| compound | symmetry | case | functional | remark | result | lab value |
|---|---|---|---|---|---|---|
| Ni5CuGe2 | Pbam | substitutional aluminum on the germanium site (Al_Ge), substituted fraction x = 1/8 | r²SCAN | - | unit-cell edge length a 4.996 angstrom; b 9.983 angstrom; lattice constant c 3.585 angstrom; mean dopant–neighbour distance over the 12 closest atoms 2.509 angstrom; relative change in volume per atom -0.194 % | - |
| HgIn4P4S | R3m | substitutional arsenic on the sulfur site (As_S), substituted fraction x = 1/4 | r2SCAN+D3(BJ)-ATM | - | substitutional energy 1.75 eV | - |
| Hg4S2SeTe | Pmm2 | neutral mercury-on-tellurium antisite defect (Hg_Te), 32 atoms per supercell, pure elements as reference | PBEsol | - | formation energy E_f 0.95 eV | - |
| zinc-blende CdSe | F-43m | Bi substituting for Cd, 1 in 16 | LDA | - | theoretical maximum bandgap in the neighbourhood of the Fermi energy 0.748 eV; theoretical energy gap between occupied and unoccupied states 0.000 eV | undoped CdSe (sphalerite, F-43m): band gap 1.7 eV (300 K, direct) |
| ZnGeAs2 | P-4m2 | substitutional indium on the germanium site (In_Ge), substituted fraction x = 1/8 | N12 | doubtful | density of states within about 0.4 eV of the Fermi energy 0.231 states/eV per atom | - |
| Ru2AlSi | P4/mmm | (110) facet, 4.1 Å thick layer | r²SCAN | - | density of states within about 0.2 eV of the Fermi energy 0.900 states/eV per atom | - |
| InZnVF6 | P312 | (11-20) surface, 10.7 Å film | PBEsol | - | mean nearest-neighbour (NN) spacing 1.967 angstrom; slab thickness between the outermost nuclei 10.17 angstrom; separation of the closest pair of atoms 1.803 angstrom | - |
| InAlAsSb | R3m | (11-20) facet, 10.8 Å thick layer | r²SCAN | - | theoretical band gap 0.93 eV | - |
| In4AlP2Sb3 | Imm2 | (010) facet, 8.8 Å thick layer | r²SCAN | - | CBM depth below vacuum 4.01 eV | - |
| NiFe | I41/amd | (110) surface, 9.9 Å film | BEEF-vdW | - | magnetization M 1.73 μB/atom | - |
| fluorite NpO2 | - | (110) facet, 9.4 Å thick layer | TASK | doubtful | theoretical band gap 0.00 eV | NpO2 (Fm-3m): band gap 2.85 eV (film, 295 K, optical absorption) |
| NiGe2 | Fm-3m | - | GAM | - | theoretical band gap 0.00 eV | - |
| ordered Si0.5Ge0.1875Sn0.3125 | P1 | substitutional lead on the tin site (Pb_Sn) (next to 1 Ge and 3 Si), substituted fraction x = 1/10 | r²SCAN | - | substitutional energy 0.55 eV | - |
| SrZnO2 | R-3m | substitutional sulfur on the oxygen site (S_O), substituted fraction x = 1/14 | DSH | - | theoretical maximum bandgap in the neighbourhood of the Fermi energy 4.893 eV; theoretical energy gap between occupied and unoccupied states 4.893 eV | SrZnO2 (Pnma): band gap 3.95 eV (nanostructure, optical absorption edge) |
| InAlS3 | C2/m | sheet, 2 layers | PBEsol+D3(BJ) | - | CBM depth below vacuum 5.17 eV | - |
| Ca2RuSi2 | C2/m | Ge substituting for Si (3-fold site), 1 in 12 | PBEsol | - | density of states within about 0.4 eV of the Fermi energy 0.536 states/eV per atom | - |
| Co4NiCu | P-6 | neutral copper vacancy (V_Cu), 36-atom host supercell | r²SCAN | - | mean outward relaxation of the nearest neighbours around the defect -0.040 angstrom; maximum host-atom displacement 0.052 angstrom | - |
| BaHfSe3 | Cmcm | (001) facet, 13.0 Å thick layer | HSE06 | - | surface energy σ 0.37 J m-2 | - |
| PbCdOCl2 | P21/c | - | PBEsol | - | theoretical minimum direct energy gap 3.244 eV | - |
| GaAl2PAs2 | P3m1 | substitutional antimony on the phosphorus site (Sb_P) (next to 1 Al and 3 Ga), substituted fraction x = 1/8 | HSE06 | - | theoretical maximum bandgap in the neighbourhood of the Fermi energy 1.772 eV; theoretical energy gap between occupied and unoccupied states 1.772 eV | - |
| BaMoO3 | P63/mmc | neutral barium vacancy (V_Ba) (site 1 of 2), 40-atom host supercell | r²SCAN | - | density of states within about 0.4 eV of the Fermi energy 0.376 states/eV per atom | - |
| K2SnHfSe4 | P2/m | neutral tin vacancy (V_Sn), 32-atom host supercell | HSE06 | - | theoretical maximum bandgap in the neighbourhood of the Fermi energy 0.724 eV; theoretical energy gap between occupied and unoccupied states 0.724 eV | - |
| YAl | - | (001) film, thickness ≈ 11 Å, Ga substituted for the outermost Al | HSE06 | - | WF 3.37 eV | - |
| MnGaSi | I4/mmm | neutral Ga vacancy, 30-atom cell | r²SCAN | - | density of states within about 0.4 eV of the Fermi energy 0.566 states/eV per atom | - |
| ThTlTe2Br | P21/m | (001) facet, 9.1 Å thick layer | r2SCAN+SOC | - | surface energy σ 0.11 J m-2 | - |
| MnNi2Zn | Fm-3m | (110) facet, 8.0 Å thick layer | HISS | - | magnetization M 1.41 μB/atom | - |
| K2HOBr | P21/m | (100) facet, 12.6 Å thick layer | HISS+SOC | - | E_vac − E_VBM 6.12 eV | - |
| Rb2HfF6 | P-3m1 | (11-20) facet, 6.1 Å thick layer | r²SCAN | - | surface energy σ 0.32 J m-2 | - |
| Mg2Sc3Ag | P4/mmm | neutral interstitial hydrogen (H_i), 24-atom host supercell | r²SCAN | - | density of states within about 0.4 eV of the Fermi energy 0.879 states/eV per atom | - |
| ScZr8 | P6/mmm | (10-10) surface, 14.9 Å film | HSE12 | - | theoretical band gap 0.00 eV | - |
| AuAg14Bi | Amm2 | neutral Bi-on-Ag antisite (site 5 of 7), 32-atom cell | PBEsol | - | density of states within about 0.4 eV of the Fermi energy 0.270 states/eV per atom | - |
| CaLaS2 | P4/mmm | (110) surface, 11.5 Å film | optB88-vdW | - | density of states within about 0.2 eV of the Fermi energy 0.324 states/eV per atom | - |